## lead metatantalate [Pnma, orthorhombic]
r2SCAN results
volume: 13 Å³/atom

## Ge2SiO6 [Ibam, orthorhombic]
r2SCAN results
volume: 15 Å³/atom

## Th3Sn2N2 [C2/m, monoclinic]
r2SCAN+rVV10 results
volume: 25 Å³/atom

## ordered Hf0.5Ti1.5As [I4mm, tetragonal]
r2SCAN results
volume: 17 Å³/atom

## U2Au3Ga [C2/c, monoclinic]
r2SCAN results
volume: 21 Å³/atom

## K2Zn3O4 [C2/c, monoclinic]
r2SCAN results
volume: 14 Å³/atom

## Fe5RhGa6 [Cmmm, orthorhombic]
r2SCAN results
volume: 13 Å³/atom

## Pd8Ga2Te [C2/m, monoclinic]
r2SCAN results
volume: 16 Å³/atom

## 2H-niobium disulphide, no spin
r2SCAN+D4 results
volume: 20 Å³/atom

## foordite (tin niobate)
r2SCAN results
volume: 13 Å³/atom
measured: volume = 12.87 Å³/atom (diffraction)

## Ba3SbBO3 [P63/mmc, hexagonal]
r2SCAN+rVV10 results
volume: 24 Å³/atom

## GaTi3N2 [P63/mmc, hexagonal]
r2SCAN results
volume: 12 Å³/atom

## Rb3TaO4 [I-42m, tetragonal]
r2SCAN results
volume: 23 Å³/atom

## RuAl15Bi8As8 [C2, monoclinic]
r2SCAN+rVV10 results
volume: 27 Å³/atom

## scheelite-type PbWO4 [I41/a]
r2SCAN results
volume: 15 Å³/atom
measured: volume = 14.91 Å³/atom (1 K, diffraction)

## MgIn8Ga16Al6TeO48 [C2, monoclinic], no spin
r2SCANh results
volume: 11 Å³/atom